DFT results

ZrWSe8 (P422)
functional: PBE
mean atomic volume: 24 Å3/atom

monoclinic SnGeSeTe (Cm)
functional: PBEsol
calculated bandgap energy: 0.0 eV

hexagonal AlB₂As₃ (P6̄m2)
functional: PBE+D3(BJ)
density of states N(E) averaged over approximately E_F ± 0.4 eV: 0.262 states/eV per atom

trigonal MgZn₄O₅ (P3m1)
functional: PBE
direction-averaged hole mass m_h (harmonic mean): 0.691 m_0

orthorhombic PbAl₂ZrO₆ (Imm2), ε_biax = -3% in the (010) plane
functional: SevenNet-l3i5 (machine-learned potential)
mean atomic volume: 11 Å3/atom

AlB3N4 (Imm2), at 1 GPa
functional: GFN1-xTB (tight binding)
average electron effective mass: 1.01 m_0

Sn3C2Ge (P3m1)
functional: PET-OMAD-S (machine-learned potential)
Voigt–Reuss–Hill shear modulus: 37.13 GPa
Hill-averaged Young's modulus: 97.75 GPa
C11: 132.8 GPa
C12: 58.85 GPa
C13: 63.99 GPa
C33: 163.1 GPa

PdNiSi2 (Pmn21), +1% biaxial strain in the (100) plane, other dimensions held
functional: PBE
average nearest-neighbor distance: 2.372 Å
distance from silicon to the closest atom in its first coordination shell: 2.371 Å
maximum first-shell bond length around silicon: 2.739 Å

orthorhombic Rb₂Pd₃Se₄ (Fddd), +0.5% uniaxial deformation along [010]
functional: PBEsol
mean atomic volume: 26 Å3/atom

CsCl-type LiBr
functional: PET-OMAD-S+D3(BJ) (machine-learned potential)
mean atomic volume: 20 Å3/atom
measured: LiBr (Fm-3m): volume 20.81 Å³/atom (diffraction)

cubic perovskite PbSnO₃
functional: PBEsol
average electron effective mass: 0.24 m_0

hexagonal LiScS₂ (P6̄m2)
functional: GW (G0W0@PBE)
calculated minimum direct band gap: 2.534 eV

trigonal K₂PdC₂ (P3̄m1), ε_biax = -0.75% in the (101̄0) plane
functional: PET-OMAD-S (machine-learned potential)
strain energy per atom: 1.426 meV atom⁻¹
average of the two in-plane principal stresses (tension taken as positive): -1.237 GPa

tetragonal YAlN₂ (P4̄m2)
functional: PBE
mean atomic volume: 14 Å3/atom

WTeSe, 2D form
functional: Stillinger-Weber (force field)
lowest ω_opt(Γ) (< 0 if imaginary): 96.33 cm-1

orthorhombic Sn₂BiNbO₆ (Pmm2)
functional: PBE
average electron effective mass: 0.97 m_0

tetragonal La₂NiLiSb₄ (P4̄m2), ε_biax = -1% in the (100) plane
functional: PBE
cell parameter along the c axis: 10.02 Å
volumetric mass density: 6.945 g/cm³
average nearest-neighbor distance: 2.909 Å
distance from nickel to the closest atom in its first coordination shell: 2.608 Å
maximum first-shell bond length around nickel: 2.626 Å
ε_zz (z normal to the (100) plane): 0.697 %

HfZrMn2Si2 (P-62m)
functional: PBE
formation energy per atom: -0.7 eV atom⁻¹

TaNbP2 (P3m1)
functional: PET-MAD-S 1.6 (machine-learned potential)
formation energy per atom: -0.2 eV atom⁻¹

tetragonal PbS₂ (I4/mcm), ε_biax = +0.5% in the (100) plane
functional: PBE
mean atomic volume: 25 Å3/atom

trigonal Cd₃Hg₃Se₂Te₄ (P3m1)
functional: PET-MAD-S 1.6 (machine-learned potential)
C44: 11.49 GPa
Hill-averaged Poisson ratio: 0.356
polycrystalline longitudinal elastic wave velocity v_l: 2.944 km s⁻¹
transverse sound velocity v_t of the polycrystalline aggregate: 1.391 km s⁻¹
Debye temperature from elastic constants: 145.0 K

FePtNi6 (Pmm2), -1.5% biaxial strain in the (001) plane
functional: MACE-MPA-0 (machine-learned potential)
mean atomic volume: 12 Å3/atom

chalcopyrite LiGaTe2 (I-42d)
functional: MS2
calculated bandgap energy: 2.0 eV
measured: band gap 2.31 eV (chalcopyrite)

MgZn3S2Se2 (P3m1), -2.25% uniaxial strain along [0001]
functional: r2SCAN
strain energy per atom: 3.603 meV atom⁻¹
uniaxial stress (+ tensile, − compressive): -2.319 GPa